orthorhombic PdRb2P2 (Cmcm, no. 63) | DFT-r2SCAN | relative permittivity εr (electronic contribution, averaged over directions) 6.306 | long-wavelength index of refraction (isotropic average) 2.511
CGe2Si5 (Pmm2) | DFT-PBEsol | enthalpy of formation 0.22 eV per atom
orthorhombic ZnCd2S2Te (Imm2, no. 44) | DFT-r2SCAN | cell parameter a 4.171 angstrom | b lattice parameter 4.243 angstrom | c lattice constant 17.85 angstrom | ρ 5.067 g/cc | average nearest-neighbour interatomic distance 2.517 angstrom
Cs2RbKF4 (P2/m) | PBEsol+D3(BJ) | volume per atom 22.4 A^3/atom
BaSiN2 (I-42d) | SOGGA | lowest zone-center optical phonon frequency (negative if imaginary) 82.05 cm⁻¹
hexagonal calcium oxide (CaO) (P63mc, no. 186) | r2SCAN+rVV10 | calculated energy gap 3.65 eV [expt.: CaO (Fm-3m): band gap = 7.0 eV]
TiW (P4/nmm) | HSE12s | volume per atom 16.3 A^3/atom
trigonal Al2Fe7 (P-3m1, no. 164), under biaxial strain of +1.2% in the (0001) plane | DFT-HSE06 | N(E) within ~0.2 eV of EF 0.335 states/eV per atom | spin polarisation near the Fermi level -26.66 % | highest spin moment of any atom 3.068 μB | total energy per atom referenced to zero strain 3.964 meV atom⁻¹ | average in-plane stress (tensile positive) 3.987 GPa
orthorhombic ordered Sr2Si0.5Ge0.5O4 (F222, no. 22), strained +1.5% in shear between [100] and [001] | B3LYP | lowest zone-center optical phonon frequency (negative if imaginary) 74.63 cm⁻¹
trigonal AlAsSiSe (P3m1, no. 156) | HISS+SOC | calculated energy gap 1.89 eV
hexagonal AgYP (P-6m2, no. 187) | DFT (LDA) | calculated energy gap 0.00 eV
orthorhombic AgKCsSb (Ama2, no. 40) | DFT-HSE06 | calculated energy gap 1.71 eV
Hf3Ru2Cu (P4/mmm) | r2SCAN+rVV10 | enthalpy of formation -0.60 eV per atom
trigonal ordered Ga0.5Al1.5NSb (P3m1, no. 156) | DFT (LDA) | N(E) within ~0.2 eV of EF 0.232 states/eV per atom
tetragonal Cu2PtZr (P4/mmm, no. 123) | SCAN | volume per atom 15.0 A^3/atom
monoclinic CdZn2Pd3Mg3Ba3 (Cm, no. 8) | HSE12s | calculated energy gap 0.00 eV